DFT results

We ran r²SCAN+SOC on YGaSiGe (P4/mmm) and found that its density of states within about 0.2 eV of the Fermi level is 0.375 states/eV per atom.

We ran GGA-PBEsol on ZrRuSi (P4/nmm) and found that its density of states within about 0.2 eV of the Fermi level is 0.566 states/eV per atom and its energy relative to the Pnma structure is 124.8 meV/atom.

When vanadium manganese silicide (VMn2Si) (P4/mmm, tetragonal) is calculated with GGA-PBEsol, the volume is 11.0 Å³/atom.

When magnesium mercury oxide (Mg2HgO3) (C2/m, monoclinic) is calculated with HSE06 hybrid DFT, the computed band gap is 1.16 eV.

We ran SCAN on intermetallic Ti2Cr (I4/mmm, tetragonal) and found that its volume is 15.0 Å³/atom.

When AsCl3Hg3 (Pm, monoclinic) is calculated with GGA-PBEsol, the hole mass (harmonic mean over directions) is 0.100 m_e.

When Ge4SeSn3Te6 (C2/m, monoclinic) is calculated with PET-OMat-S (machine-learned potential), the volume is 29.1 Å³/atom.

When potassium copper sulfide (KCuS) (Cmcm, orthorhombic) is calculated with GGA-PBEsol, the volume is 21.1 Å³/atom.

We ran vdW-DF2 on Ta5Nb3Mn4In4 (I4mm) and found that its volume is 18.4 Å³/atom.

When intermetallic Mn3Al4 (Immm, orthorhombic) is calculated with GGA-PBEsol, the density is 4.810 g/cm³, the mean distance to the nearest neighbour is 2.477 Å, the lattice constant a is 2.662 Å, the lattice constant b is 4.078 Å, the lattice constant c is 17.35 Å and the mean distance from the Al site to its first shell of neighbours is 2.501 Å.

We ran r2SCAN meta-GGA on copper niobium selenide (CuNbSe3) (R-3, rhombohedral) and found that its density is 6.292 g/cm³, its mean distance to the nearest neighbour is 2.510 Å, its lattice constant a is 6.382 Å, its lattice constant c is 17.66 Å and its mean distance from the Se site to its 3 nearest neighbours is 2.563 Å.

We ran SCAN on intermetallic Ba2PtCu (R3m, rhombohedral) (remark: doubtful: it includes the strain energy of another functional's geometry) and found that its formation energy is -0.54 eV/atom.

We ran rev-vdW-DF2 on bismuth indium scandium telluride (BiIn2ScTe6) (Cm, monoclinic) and found that its formation energy is -0.45 eV/atom.

When L12 Ni3Pt (FM) is calculated with HSE06 hybrid DFT, the density of states within about 0.4 eV of the Fermi level is 0.512 states/eV per atom, the spin polarisation near the Fermi level is -53.00 % and the largest spin moment on one atom is 0.934 μB.

In experiments on CTa2 (P-3m1), the volume is 13.77 Å³/atom (293 K, diffraction). We ran r2SCAN meta-GGA on anti-CdI2-type CTa2 and found that its volume is 13.8 Å³/atom.

We ran DFT-LDA on Na2FeBr4 (Cmmm) (spins 120° spiral) and found that its largest spin moment on one atom is 3.470 μB.